DFT results

PBEsol gives Zn4ZrP2Sb2 (space group P4/mmm) a cell volume per atom of 21.1 Å^3/atom.
PET-OMat-S (machine-learned potential) gives Sc4InBAs6 (space group P3m1) a cell volume per atom of 24.9 Å^3/atom.
PET-OMat-S+D3(BJ) (machine-learned potential) predicts that S (space group P3_121, trigonal) has a cell volume per atom of 23.0 Å^3/atom. When S (Fddd) is measured, the volume is 26.15 Å³/atom (293 K, diffraction).
GFN1-xTB (tight binding) predicts that Cu (space group I4/mmm, tetragonal) has a cell volume per atom of 14.1 Å^3/atom. In experiments on Cu (Fm-3m), the volume is 11.81 Å³/atom (diffraction).
PBE gives CuFeC2O6 (space group R-3) a cell volume per atom of 9.8 Å^3/atom.
MACE-MPA-0 (machine-learned potential) gives N5 W3 Zr2 (space group R-3m, rhombohedral) (at 20 GPa) (remark: doubtful: it relaxed to a cell whose proportions differ from the given one's by over 8%) a cell volume per atom of 10.4 Å^3/atom.
WC predicts that rhombohedral BaTiO3 (+4.5% biaxial strain in the (0001) plane) has a cell volume per atom of 13.8 Å^3/atom. Experiment gives unstrained BaTiO3 (R3m) a volume of 12.83 Å³/atom (diffraction).
PET-OMat-S (machine-learned potential) predicts that Ni3Au3Sn2 (space group R-3m) has a cell volume per atom of 16.7 Å^3/atom.
r²SCAN predicts that C4 Hf5 N1 (space group R-3m, rhombohedral) has a cell volume per atom of 12.3 Å^3/atom.
AM05 gives TlInSSe (space group R3m) a cell volume per atom of 25.2 Å^3/atom.
MACE-MPA-0 (machine-learned potential) predicts that Cu1 In1 O4 Sn1 (space group Pmc2_1, orthorhombic) (at 2.5 GPa) has a cell volume per atom of 12.1 Å^3/atom.
vdW-DF-cx gives MoW6Co (space group P-6m2) a cell volume per atom of 15.4 Å^3/atom.
PBE gives Mn1 O1 S1 Sr1 (space group Pmmm, orthorhombic) a cell volume per atom of 19.5 Å^3/atom.
PBE predicts that Ag3 O4 P1 (space group C2/c, monoclinic) (+1% biaxial strain in the (010) plane) has a cell volume per atom of 14.6 Å^3/atom. As measured, unstrained Ag3 O4 P1 (P-43n) has a volume of 13.68 Å³/atom (diffraction).
PBEsol gives Ge1 Hg1 O3 (space group R32, rhombohedral) (-1% biaxial strain in the (0001) plane) a cell volume per atom of 11.6 Å^3/atom.
r²SCAN gives In2BSb3 (space group P-3m1) (+2% biaxial strain in the (11-20) plane) a cell volume per atom of 24.9 Å^3/atom.
rSCAN predicts that Se1 Tl1 (space group P6_3/mmc, hexagonal) (+1% biaxial strain in the (0001) plane) has a cell volume per atom of 33.5 Å^3/atom. Experimentally, unstrained Se1 Tl1 (I4/mcm) has a volume of 28.02 Å³/atom (diffraction).
PET-OMAD-S (machine-learned potential) predicts that Cu3TaSe4 (space group P-43m) has a cell volume per atom of 21.9 Å^3/atom.
MACE-MPA-0 (machine-learned potential) predicts that Li2 Pb1 Sn1 (space group Fm-3m, cubic) has a cell volume per atom of 21.8 Å^3/atom.
PBEsol gives 4H-SiC (space group P63mc) (+4.5% biaxial strain in the (0001) plane) a cell volume per atom of 11.2 Å^3/atom. Experiment gives unstrained SiC (24-layer polytype, R3m) a volume of 10.37 Å³/atom (diffraction).
rigid-ion Morse (force field) gives MgSnO3 (space group R3c) a cell volume per atom of 11.2 Å^3/atom.
optB88-vdW gives β-Hg (space group I4/mmm, tetragonal) (remark: doubtful: it relaxed to a cell whose proportions differ from the given one's by over 8%) a cell volume per atom of 29.1 Å^3/atom. As measured, Hg (P21/c) has a volume of 45.13 Å³/atom (diffraction).
PBE+D3(BJ) gives Mo1 Re1 S3 Se1 (space group P3m1, trigonal) (+3.6% biaxial strain in the (0001) plane) a cell volume per atom of 18.6 Å^3/atom.
PBE+D3(BJ) gives Re1 S2 Se2 W1 (space group P3m1, trigonal) (at 4.5 GPa) a cell volume per atom of 17.2 Å^3/atom.